- PtCo3Ge2Si2 (Amm2): MACE-MPA-0 (machine-learned potential) (remark: without LO-TO splitting) highest phonon wavenumber at q = 0 (without LO–TO splitting) 309 1/cm
- NbMoN2 (Pmm2): PET-OMat-S (machine-learned potential) volume 11 Å3/atom
- Pr3Ni4Pb4 (Immm): PBE volume 23 Å3/atom
- Ta2O5 (C2/m), starting from the C2 structure: HSE06@PBE theoretical electronic band gap 3.9 eV [lab value: Ta2O5 (Amm2): band gap 4.0 eV (powder, diffuse reflectance)]
- Ta3V3GaGe (R3), at 20 GPa: PBEsol lattice parameter a 6.809 Å, c 8.240 Å, theoretical density 12.62 g cm⁻³, ⟨d_NN⟩ 2.451 Å, shortest Ga nearest-neighbour distance 2.651 Å, distance from Ga to its farthest first-shell neighbor 2.729 Å
- CrSnF6 (R-3): PBEsol theoretical density 3.940 g cm⁻³, ⟨d_NN⟩ 1.959 Å, lattice parameter a 5.452 Å, c 13.98 Å, average distance from the Cr site to its 6 nearest neighbors 1.941 Å
- Pd3Ge (Pm-3m): PBE Fermi velocity averaged over the Fermi surface 2.503 10⁵ m/s, Hill-averaged shear modulus G_H 52.29 GPa, Young's modulus (Voigt–Reuss–Hill average) 141.4 GPa, second-order elastic constant C11 207.8 GPa, second-order elastic constant C12 135.8 GPa, second-order elastic constant C44 67.12 GPa
- CoIr2 (P-3m1): PBEsol volume 13 Å3/atom
- TiVSi4 (Amm2), -1.2% biaxial strain in the (010) plane: PBEsol lattice parameter a 3.510 Å, unit-cell edge length b 3.488 Å, c 12.86 Å, theoretical density 4.455 g cm⁻³, ⟨d_NN⟩ 2.460 Å, shortest Si nearest-neighbour distance 2.380 Å
- Pb2BiTaO6 (Amm2), shear strain of +1.12% between the [001] and [100] directions: r2SCAN ⟨d_NN⟩ 2.067 Å, shortest Bi nearest-neighbour distance 2.263 Å, distance from Bi to its farthest first-shell neighbor 2.407 Å
- Ba3GeO5 (I4/mcm), (001) biaxial strain, ε = +1%: PBE theoretical E_g^dir 2.842 eV
- Na2LiGa3S3Se3 (P31c): SevenNet-l3i5 (machine-learned potential) heat of formation -0.8 eV/atom
- ordered Hg0.5Zn0.5S (P6_3mc), at 3 GPa: Stillinger-Weber (force field) volume 22 Å3/atom
- ordered Ba0.5Ca0.5HfO3 (Imm2): PBE theoretical E_g^dir 4.106 eV
- ZnGa2SiO6 (P4/mmm), at the lattice parameters of ZnIn2SiO6: r2SCAN average DOS within approximately ±0.2 eV of the Fermi level 0.347 states/eV per atom
- Ti2SiO2 (I-4m2): PBE+D3(BJ) (remark: without LO-TO splitting) highest phonon wavenumber at q = 0 (without LO–TO splitting) 660 1/cm